1. Pt3Si2 in Cmcm: DFT (r2SCAN) modulus of elasticity in shear 65 GPa, Young's modulus (Y) 178 GPa
2. Y$_3$Sn in #221: DFT (PBEsol) V/N 26.9 A^3/atom
3. NiIr3Si2 in P-4m2, (112) surface, no spin: DFT (r2SCAN) surface energy 2.19 J/m^2
4. Zr4N3 in C2/m: DFT (r2SCAN) relative spread of the superconducting gap Δ$_k$ across the Fermi surface in r2SCAN 48 %, intrinsic coherence length ξ$_0$ from r²SCAN 398 nm, defect-free London length λ$_L$ with the r2SCAN functional 60 nm, r2SCAN-calculated λ × mean-squared phonon energy 612 meV², r2SCAN logarithmically averaged phonon energy ħω_log 27.8 meV
5. LiMgAg4 in C2/m, (11-2) surface: DFT (r2SCAN) surface energy 0.82 J/m^2
6. Ba$_4$Si$_{23}$ in #223: DFT (r2SCAN) bulk modulus 81 GPa; vs lab value: bulk modulus = 93 GPa (clathrate, 298 K, XRD)
7. HfTiSi$_4$ in #38: DFT (r2SCAN) formation energy -0.55 eV per atom
8. CaGa$_2$Te$_4$ in #97, (310) surface plane: r²SCAN+rVV10 surface energy 0.45 J/m^2
9. In$_3$PS$_3$ in #36: DFT (r2SCAN) formation energy -0.61 eV per atom
10. La$_2$Cu$_2$In in #127: DFT (r2SCAN) width of the photon-energy interval showing hyperbolic behaviour 0.00 eV, CIE 1976 a,b chroma 5, lightness in CIE L*a*b* colour space 78, colour coordinate a* -2, CIE 1976 colour parameter b* 5, minimum ħω_p over polarizations 3.05 eV
11. LaRhSe$_3$ in #62: hybrid DFT (HSE06) largest principal value of the lattice thermal conductivity tensor at 300 K (HSE06, phonon BTE) 7.60 W/(m·K)
12. InS (indium(II) sulfide) in #194, gap: HSE06, wavelength: 589, thickness: 500: an independent-particle absorption spectrum with spin-orbit coupling (r²SCAN, with HSE06's shift) calculated blueshift of the optical absorption onset from the electronic band gap, spin–orbit effects included 0.09 eV, n(589 nm) with SOC 2.76, SOC-included refractive-index anisotropy Δn at 589 nm 0.235
13. CdCrO4 in Cmcm: r²SCAN+rVV10 formation energy -1.74 eV per atom
14. CuAu-type NiPt, pH: 7: a Pourbaix diagram (r²SCAN, with tabulated energies of ions and oxides) thermodynamic driving force for aqueous decomposition at pH 7 and a potential of 0.6 V 0.47 eV per atom, fraction of atoms, not counting oxygen and hydrogen, that pass into solution or the gas phase at pH 7 and a potential of 0.6 V 50 %, Pilling–Bedworth ratio for the O-containing solids formed at pH 7 and 0.6 V 0.0
15. Li$_2$Ni$_3$F$_8$ in #212: DFT (r2SCAN) formation energy -2.50 eV per atom
16. Ag$_2$CdGeO$_4$ in #82: DFT (r2SCAN) formation energy -0.99 eV per atom